Calculated properties

MgGa(CN2)N (space group P3m1, #156)
functional: r2SCANh
computed smallest direct gap: 3.95 eV
computed E_gap with SO coupling: 3.87 eV
crystallographic density D_x: 3.44 g/cm^3
energy above the convex hull of competing phases: 204 meV atom⁻¹

BaCo(SO4)2 (space group P4/ncc, #130)
functional: r2SCAN+U
computed smallest direct gap: 4.17 eV

LaYO2(O2) (space group Cm, #8)
functional: DFT-HSE06
computed smallest direct gap: 5.59 eV

Pb3Sb4O9 (space group R3, #146)
functional: DFT-HSE06
computed smallest direct gap: 3.04 eV
computed E_gap with SO coupling: 2.79 eV
crystallographic density D_x: 6.71 g/cm^3
energy above the convex hull of competing phases: 48 meV atom⁻¹

β-CrO(OH) (space group Pmn21, #31)
functional: r2SCAN+U
computed smallest direct gap: 3.12 eV

Ba4Sr7GaSb9 (space group Iba2, #45)
functional: DFT-HSE06
computed smallest direct gap: 1.37 eV

CdTe
functional: DFT-HSE06
computed smallest direct gap: 1.57 eV
computed E_gap with SO coupling: 1.27 eV
measured: band gap = 1.45 eV (298 K), band gap = 1.4 eV (zincblende)

Ba2LaNbO6 (space group C2/m, #12)
functional: r2SCANh
computed smallest direct gap: 4.55 eV
crystallographic density D_x: 6.22 g/cm^3
energy above the convex hull of competing phases: -15 meV atom⁻¹

SnO2 (space group Pnma)
functional: DFT-HSE06
computed smallest direct gap: 3.37 eV
crystallographic density D_x: 6.31 g/cm^3
measured: SnO2 (P42/mnm): band gap = 3.6 eV (n-type); SnO2 (cassiterite, P42/mnm): density = 7.02 g/cm³ (mean value for mineral)

BaMg3Al2Si2O10F2 (space group C2)
functional: DFT-HSE06
computed smallest direct gap: 6.98 eV
crystallographic density D_x: 3.51 g/cm^3
energy above the convex hull of competing phases: -22 meV atom⁻¹

Tl3MnO4 (space group P63, #173)
functional: r2SCAN+U
computed smallest direct gap: 1.71 eV
computed E_gap with SO coupling: 1.62 eV

CaSn2N2 (space group R-3m, #166)
functional: HSE06+D3
computed smallest direct gap: 1.73 eV
crystallographic density D_x: 5.96 g/cm^3
energy above the convex hull of competing phases: 137 meV atom⁻¹

ordered MgSe0.2S0.8 (space group R3m, #160)
functional: DFT-HSE06
computed smallest direct gap: 3.73 eV
computed E_gap with SO coupling: 3.60 eV
crystallographic density D_x: 2.33 g/cm^3
energy above the convex hull of competing phases: 25 meV atom⁻¹

K3B2As3 (space group Cmcm)
functional: DFT-HSE06
computed smallest direct gap: 1.84 eV
crystallographic density D_x: 2.67 g/cm^3
energy above the convex hull of competing phases: 159 meV atom⁻¹

orthorhombic Y2W3O12 (space group Pbcn)
functional: DFT-HSE06
computed smallest direct gap: 6.23 eV

VReS4 (space group Pbcm, #57)
functional: DFT-HSE06
computed smallest direct gap: 1.55 eV
computed E_gap with SO coupling: 1.18 eV

Tl2BiInSe4 (space group R-3m, #166)
functional: DFT-HSE06
computed smallest direct gap: 0.68 eV

ordered Cu2Cd0.5Zn0.5O4 (space group I-4, #82)
functional: DFT-HSE06
computed smallest direct gap: 1.83 eV

orthorhombic SrPbO3 (space group Pnma)
functional: DFT-HSE06
computed smallest direct gap: 1.37 eV
measured: band gap = 1.76 eV (optical)

W2TeSeS2 (space group Cm)
functional: r2SCAN+rVV10
computed smallest direct gap: 1.49 eV

Be5Si2N6 (space group C2, #5)
functional: DFT-HSE06
computed smallest direct gap: 4.15 eV
crystallographic density D_x: 3.09 g/cm^3
energy above the convex hull of competing phases: 34 meV atom⁻¹

Sr3Co(CN)3 (space group P63/m, #176)
functional: DFT-HSE06
computed smallest direct gap: 2.03 eV

Mg3Si2O5Cl4 (space group P31m, #157)
functional: r2SCAN+U+rVV10
computed smallest direct gap: 4.79 eV

AgPa3N4S2 (space group I-4m2, #119)
functional: DFT-HSE06
computed smallest direct gap: 1.91 eV
computed E_gap with SO coupling: 1.70 eV
crystallographic density D_x: 9.25 g/cm^3
energy above the convex hull of competing phases: -20 meV atom⁻¹